wurtzite ZnTe in P63mc, +2.4% biaxial strain in the (10-10) plane by vdW-DF3-opt1 => volume 29.0 Å³ per atom [experiment: unstrained ZnTe (P63mc): volume 27.59 Å³/atom (diffraction)]
ZrTiPt2Si2 in P-4m2, no. 115, -4.5% biaxial strain parallel to (001) by DFT (r2SCAN) => volume 17.3 Å³ per atom
Ga4NAs2Sb in I-4, no. 82 by HSEsol+SOC => volume 20.1 Å³ per atom
GaAlSeS in P3m1, no. 156, -2% biaxial strain parallel to (0001) by rev-vdW-DF2 => volume 22.8 Å³ per atom
RbHSe (rubidium hydrogen selenide) in P-1, no. 2 by AM05 => volume 30.1 Å³ per atom
BaCaZn2Sn2 in P-3m1, no. 164 by DFT (r2SCAN) => volume 27.9 Å³ per atom
Na2SrSnCl6 in R3, no. 146 by PET-OMAD-S (machine-learned potential) => volume 27.8 Å³ per atom
Sr3Sc2O5Se in P4/mmm by r2SCAN+D3(BJ)-ATM => volume 16.4 Å³ per atom
Mg4ZnCdSe6 in C2/m by hybrid DFT (HSE06) => volume 20.6 Å³ per atom
chalcopyrite-type zinc silicon phosphide by PET-MAD-S 1.6 (machine-learned potential) => volume 18.9 Å³ per atom
Y2S in P4/nmm, no. 129 by DFT (LDA) => volume 24.3 Å³ per atom
LaNiSi2 in R-3m, no. 166 by DFT-PBEsol => volume 17.8 Å³ per atom